First-principles data

TaWSi4 (Cmmm), (010) slab, 11.9 Å thin film by SevenNet-0 (machine-learned potential) → E_surf 1.2 J/m2
BPC2, (110) film, about 11 Å thick ({112} on the underlying tetragonal axes) by HSE06@PBE → calculated band gap E_g 0.8 eV
wurtzite CdS (P63mc), (11-20) surface, 10.3 Å film by PBE+D3 → ionisation energy 6.0 eV; vs experiment: CdS (P63mc): ionisation energy 7.26 eV (photoemission)
Sr2N (R-3m), (11-20) surface, 9.6 Å film by DFT-PBE → vacuum work function 2.3 eV
Si2CGe (P3m1), As substituting for C (site 1 of 2), 1 in 8 by DFT-PBE → density of states within about 0.4 eV of the Fermi energy 0.144 states/eV per atom
TiPtSi2 (P2_1/m), (010) slab, 5.6 Å thin film by DFT-PBEsol → density of states within about 0.2 eV of the Fermi energy 0.728 states/eV per atom
CoPtNi (P3m1) by DFT (LDA) → density of states within about 0.4 eV of the Fermi energy 1.241 states/eV per atom, near-E_F spin polarization -58.55 %, largest local spin magnetic moment μ_spin 1.793 Bohr magnetons
BSbO4 (I4_1/amd), Mo-on-Sb substitution (Mo(Sb)), 25% Mo doping by DFT-r2SCAN → calculated maximum bandgap in the neighbourhood of the Fermi energy 1.381 eV